Computed values

* WMo3S6Te2 [Pm], neutral Te interstitial, 24-atom cell: HSE06 (remark: doubtful: the cells may differ in a second way, such as a distortion that only some of them made, so their differences needn't come from the stated change) calculated width of the largest electronic gap close to EF 0.741 eV, calculated E_gap (HOMO-LUMO) 0.741 eV
* InGa₅P₂As₄ [Cm], neutral vacant Ga site (Vac_Ga) (site 4 of 5), 36-atom cell: HSE06 calculated width of the largest electronic gap close to EF 1.172 eV, calculated E_gap (HOMO-LUMO) 0.000 eV
* MgZrO₃ [R3̄], Ga atom occupying a Mg lattice site (Ga_Mg), 1 in 8: LDA calculated width of the largest electronic gap close to EF 4.093 eV, calculated E_gap (HOMO-LUMO) 0.000 eV
* ordered Rb₀.₅Li₀.₅Cl [P4/nmm], neutral native Cl interstitial (Clᵢ), 32-atom cell: GW (G0W0 from r²SCAN) (remark: doubtful) calculated width of the largest electronic gap close to EF 3.501 eV
* Cd₃In₂GeO₈ [Cm], neutral Cd antisite on the In site (Cd_In) (6-fold site), 28-atom cell: PBEsol (remark: doubtful) calculated width of the largest electronic gap close to EF 0.215 eV
* Sr₃IrO₆ [R3̄], S atom occupying an O lattice site (S_O) (site 1 of 2), 1 in 24: revPBE0 (remark: not the ground state) calculated width of the largest electronic gap close to EF 2.604 eV, calculated E_gap (HOMO-LUMO) 2.604 eV, M_tot per cell 12 Bohr magnetons, max. atomic spin moment ms 1.499 Bohr magnetons
* Na2PbMnCl6 [R3], Br substituting for Cl (site 1 of 2), 1 in 24: PBEsol calculated width of the largest electronic gap close to EF 1.911 eV, calculated E_gap (HOMO-LUMO) 1.911 eV
* Mo₄S₂Se₃Te₃ [P1]: HSE06 calculated width of the largest electronic gap close to EF 1.198 eV, calculated E_gap (HOMO-LUMO) 1.198 eV
* Ba₄Hf₃O₁₀ [I4/mmm]: HSE06 calculated width of the largest electronic gap close to EF 5.159 eV, calculated E_gap (HOMO-LUMO) 5.159 eV
* NaNbS₆ [Cc], Cl atom occupying a S lattice site (Cl_S) (site 1 of 6), 1 in 24: HISS calculated width of the largest electronic gap close to EF 2.131 eV, calculated E_gap (HOMO-LUMO) 2.131 eV, M_tot per cell 1 Bohr magnetons, max. atomic spin moment ms 0.726 Bohr magnetons
* RbK₂IrH₆ [Fm3̄m]: LDA calculated width of the largest electronic gap close to EF 3.089 eV, calculated E_gap (HOMO-LUMO) 3.089 eV
* LiTlCl₄ [C2/m]: DSH calculated width of the largest electronic gap close to EF 4.824 eV, calculated E_gap (HOMO-LUMO) 4.824 eV
* Cd₃Zn₂SSe₄ [Cm], neutral native Se interstitial (Seᵢ), 30-atom cell: HSE06 calculated width of the largest electronic gap close to EF 1.524 eV, calculated E_gap (HOMO-LUMO) 1.524 eV
* MgTi₂O₅ [C2/c], Bi atom occupying a Ti lattice site (Bi_Ti), 1 in 12: HSE06 calculated width of the largest electronic gap close to EF 1.618 eV, calculated E_gap (HOMO-LUMO) 1.131 eV, M_tot per cell 1 Bohr magnetons, max. atomic spin moment ms 0.163 Bohr magnetons [expt.: undoped MgTi2O5 (Cmcm): band gap 3.6 eV (298 K)]
* Ag₄Cd₂Sn₂Te₇Se [Cm], far pair: HSE06 calculated width of the largest electronic gap close to EF 0.578 eV, calculated E_gap (HOMO-LUMO) 0.578 eV, pair binding energy (negative = bound) -0.019 eV
* Na2GeS3 [P21/c], Ga substituting for Ge, 12.5% Ga: HSE06 calculated width of the largest electronic gap close to EF 3.065 eV, calculated E_gap (HOMO-LUMO) 0.509 eV, M_tot per cell 1 Bohr magnetons, max. atomic spin moment ms 0.477 Bohr magnetons
* monazite-type CaSO4 [P21/c]: HSE06 calculated width of the largest electronic gap close to EF 8.130 eV, calculated E_gap (HOMO-LUMO) 8.130 eV
* rhombohedral beta-CuCNS, Se atom occupying a Cu lattice site (Se_Cu), 1 in 16: PBEsol calculated width of the largest electronic gap close to EF 2.099 eV, calculated E_gap (HOMO-LUMO) 0.000 eV [expt.: undoped CuCNS (beta, hexagonal (rhombohedral), R3m): band gap 3.6 eV (powder, UV-visible absorption)]
* 1T-TiS₂, Hf atom occupying a Ti lattice site (Hf_Ti), 1 in 9: B1WC calculated width of the largest electronic gap close to EF 0.764 eV, calculated E_gap (HOMO-LUMO) 0.764 eV [expt.: TiS2 (P-3m1): band gap 0.3 eV (give or take 0.1, an indirect gap, at an unstated temperature, by angle-resolved photoemission, on a nearly stoichiometric sample)]
* InGaSe₃ [C2/m], Sn atom occupying a Ga lattice site (Sn_Ga), 1 in 6: HSE06+D3(BJ) (remark: doubtful: the cell isn't fully relaxed) calculated width of the largest electronic gap close to EF 1.049 eV, calculated E_gap (HOMO-LUMO) 0.000 eV
* Cd₂HgS₂Se [Imm2]: HSE06 calculated width of the largest electronic gap close to EF 1.177 eV, calculated E_gap (HOMO-LUMO) 1.177 eV
* Cd4Hg2Se5Te [P3m1], Zn substituting for Cd (site 4 of 4), 1 in 16: HSE06 calculated width of the largest electronic gap close to EF 0.401 eV, calculated E_gap (HOMO-LUMO) 0.401 eV
* Mg2Si [Fm-3m], Se substituting for Si, 1 in 16: r²SCAN calculated width of the largest electronic gap close to EF 0.268 eV, calculated E_gap (HOMO-LUMO) 0.000 eV [expt.: undoped Mg2Si (Fm-3m): band gap 0.77 eV (extrapolated to 0 K)]
* CdGa₂Se₂Te₂ [C2], Sb atom occupying a Te lattice site (Sb_Te), 1 in 10: HSE06 calculated width of the largest electronic gap close to EF 0.984 eV, calculated E_gap (HOMO-LUMO) 0.984 eV, M_tot per cell 1 Bohr magnetons, max. atomic spin moment ms 0.343 Bohr magnetons